DFT results

ZrP (Fm-3m)
functional: r²SCAN
atomic volume: 18.5 Å³/atom
experiment: volume 18.30 Å³/atom (diffraction)

Rh2Si2Se (P-3m1)
functional: r²SCAN+rVV10
atomic volume: 16.2 Å³/atom